At the r2SCANh level, monoclinic disodium octaborate in P21/c, #14 shows a lattice constant a of 8.368 Å, a lattice constant b of 17.757 Å, a lattice constant c of 6.491 Å and a cell angle β of 97.54 degrees.

According to LAK, cementite (iron carbide) in Pnma, #62 has a lattice constant a of 5.302 Å, a lattice constant b of 6.553 Å and a lattice constant c of 4.766 Å. Experimentally, it has a = 5.084, b = 6.759, c = 4.518 Å (340 K, diffraction, on the paper's own axes).

At the r2SCAN+rVV10 level, chalcostibite CuSbS2 in Pnma shows a lattice constant a of 6.045 Å, a lattice constant b of 3.772 Å and a lattice constant c of 14.409 Å. Measurements on it find a = 6.021, b = 3.802, c = 14.501 Å (orthorhombic chalcostibite, powder XRD, on the paper's own axes).

At the optB86b-vdW level, half-Heusler TiPtSn in F-43m shows a lattice constant a of 6.188 Å. When it is measured, a = 6.16 Å (diffraction).

According to rev-vdW-DF2, orthorhombic PdGd in Cmcm, #63 has a lattice constant a of 3.755 Å, a lattice constant b of 10.659 Å and a lattice constant c of 4.531 Å. Experimentally, it has a = 3.736, b = 10.55, c = 4.548 Å (diffraction, on the paper's own axes).

At the DFT (PBE) level, orthorhombic barium chromate in Pnma, #62 shows a lattice constant a of 9.132 Å, a lattice constant b of 5.677 Å and a lattice constant c of 7.415 Å. In the lab, it shows a = 9.117, b = 5.526, c = 7.335 Å (powder X-ray diffraction at ambient conditions, on the paper's own axes).

According to r2SCAN+D3, bixbyite In2O3 in Ia-3 has a lattice constant a of 10.132 Å. Experimentally, In2O3 (Ia-3) has a = 10.118 Å (bcc cubic).

At the r2SCAN0 level, SrGa2O4 in P21/c shows a lattice constant a of 8.350 Å, a lattice constant b of 8.948 Å, a lattice constant c of 10.638 Å and a cell angle β of 94.04 degrees.

At the DFT (PBEsol) level, green phase CuTm2BaO5 shows a lattice constant a of 11.939 Å, a lattice constant b of 5.559 Å and a lattice constant c of 7.003 Å. As measured, it has a = 12.095, b = 5.6, c = 7.06 Å (diffraction, on the paper's own axes).

At the HSE06+D3 level, cubic strontium chloride shows a lattice constant a of 6.902 Å. Experimentally, it has a = 6.98 Å (C1 (fluorite or antifluorite type)).

At the optB88-vdW level, claudetite (diarsenic trioxide) in P21/c, #14 shows a lattice constant a of 4.553 Å, a lattice constant b of 12.921 Å, a lattice constant c of 6.789 Å and a cell angle β of 127.23 degrees. When it is measured, a = 4.546, b = 13.001 Å (X-ray diffraction, on the paper's own axes).

According to HSE06 hybrid DFT, triclinic KSbSe2 in P-1, #2 (remark: it relaxed far from the starting structure) has a lattice constant a of 6.664 Å, a lattice constant b of 6.599 Å, a lattice constant c of 12.444 Å, a cell angle α of 90.30 degrees, a cell angle β of 96.90 degrees and a cell angle γ of 90.54 degrees.

According to r2SCAN+rVV10, monoclinic Ba2RbP5O15 in Pc, #7 has a lattice constant a of 8.649 Å, a lattice constant b of 7.273 Å, a lattice constant c of 13.799 Å and a cell angle β of 128.39 degrees.

According to rev-vdW-DF2, cubic Ir2Nd in Fd-3m, #227 has a lattice constant a of 7.648 Å. In the lab, it shows a = 7.605 Å (C15 Cu2Mg type).

At the RPBE level, orthorhombic antimony selenoiodide in Pnma, #62 (remark: it relaxed far from the starting structure) shows a lattice constant a of 11.689 Å, a lattice constant b of 4.296 Å and a lattice constant c of 12.221 Å. Experimentally, it has a = 8.698, b = 4.127, c = 10.412 Å (structure determination, on the paper's own axes).

According to RPBE, SmCrO3 in Pnma has a lattice constant a of 5.633 Å, a lattice constant b of 7.751 Å and a lattice constant c of 5.411 Å. In the lab, SmCrO3 (Pnma) shows a = 3.86 Å (perovskite, pseudocubic cell, on the paper's own axes).

At the PBE+D3 level, antiperovskite tetrairon nitride shows a lattice constant a of 3.756 Å. Experimentally, it has a = 3.802 Å (cubic, powder, in-house X-ray diffraction).

At the revPBE level, cubic rhenium monosilicide in P213, #198 shows a lattice constant a of 4.811 Å. In the lab, it shows a = 4.775 Å (FeSi type).

At the optB86b-vdW level, cubic Al2Gd in Fd-3m, #227 shows a lattice constant a of 7.876 Å. In the lab, Al2Gd (Fd-3m) shows a = 7.906 Å (Cu2Mg type).

According to AM05, orthorhombic lead tetraborate in Pmn21, #31 has a lattice constant a of 10.877 Å, a lattice constant b of 4.464 Å and a lattice constant c of 4.252 Å. When it is measured, a = 10.86, b = 4.463, c = 4.251 Å (293 K, diffraction, on the paper's own axes).

At the HSE06+D3 level, orthorhombic InSmBa2Te5 in Cmc21, #36 shows a lattice constant a of 4.505 Å, a lattice constant b of 19.807 Å and a lattice constant c of 13.930 Å. As measured, it has a = 4.535, b = 20.151, c = 14.086 Å (153 K, diffraction, on the paper's own axes).

At the PBE0 level, tetragonal magnesium hydride shows a lattice constant a of 4.487 Å and a lattice constant c of 2.999 Å. In experiments on it, a = 4.517, c = 3.021 Å (rutile, 298 K).

According to PBE+D3, beta-potassium tetrahydroborate has a lattice constant a of 4.639 Å and a lattice constant c of 6.516 Å. Experiment gives KBH4 (P42/nmc) a = 4.684, c = 6.571 Å (low-temperature tetragonal, below 197 K).

According to PBE+D3, cubic nickel monoxide (remark: D3 may have made this false) has a lattice constant a of 4.170 Å. In the lab, it shows a = 4.177 Å (fcc).